Er2Si4CN6 (P21/c): calculated and measured properties

Bulk modulus: calculated: DFT-r2SCAN 182 GPa | measured: 163 GPa (nitridocarbidosilicate, powder, high-pressure experiment)